Calculated properties

With AM05, we obtain for Heusler HfCo₂Ga a mean atomic volume of 13.0 Å³ per atom.
Calculations on Ga5NAs4 (R3m) with DFT-LDA yield a mean atomic volume of 20.2 Å³ per atom.
Calculations on TaS₂ (R3̄m) (ε_[11̄00] = -1.6%, uniaxial) with DFT-LDA yield a mean atomic volume of 18.3 Å³ per atom. As measured, unstrained TaS2 (Fmm2) has a volume of 35.06 Å³/atom (diffraction).
With DFT-LDA, we obtain for Sn3S3Se2Te (P3m1) a mean atomic volume of 23.0 Å³ per atom.
Calculations on pyrite-type MgO₂ (ε_[001] = +1.5%, uniaxial) with WC yield a mean atomic volume of 9.7 Å³ per atom.
Calculations on Mo₄N₃ (R3̄m) with r2SCAN meta-GGA yield a mean atomic volume of 10.9 Å³ per atom.
With MACE-MPA-0 (machine-learned potential), we obtain for PbLaNaSeTe2 (Cmcm) a mean atomic volume of 32.3 Å³ per atom.
With HSE06 hybrid DFT, we obtain for RbLi₂F₃ (I4/mmm) a mean atomic volume of 12.4 Å³ per atom.
Calculations on InSb with r2SCAN meta-GGA yield a mean atomic volume of 35.2 Å³ per atom. Experiment gives InSb (F-43m) a volume of 33.85 Å³/atom (diffraction).
Calculations on AgSb₃O₆ (P2/m) with HSE06 hybrid DFT yield a mean atomic volume of 15.7 Å³ per atom.
Calculations on ZnB₂SiO₆ (R3̄) with DFT (PBEsol) yield a mean atomic volume of 8.2 Å³ per atom.
Calculations on NbPtGa (F4̄3m) (ε_[001] = +2%, uniaxial) with r2SCAN meta-GGA yield a mean atomic volume of 18.3 Å³ per atom.
With HSE06 hybrid DFT, we obtain for Cs₂ZnF₅ (P4/mmm) (+2% (001) biaxial strain) a mean atomic volume of 22.6 Å³ per atom.
Calculations on Na₂PdH₄ (I4/mmm) with DFT (PBEsol) yield a mean atomic volume of 12.9 Å³ per atom.
Calculations on ordered ZnS₀.₅Se₀.₅ (I4̄2d) with DFT-LDA yield a mean atomic volume of 20.2 Å³ per atom.
With PET-MAD-S 1.6 (machine-learned potential), we obtain for Fr2Ga2P2O (C2/m) a mean atomic volume of 26.3 Å³ per atom.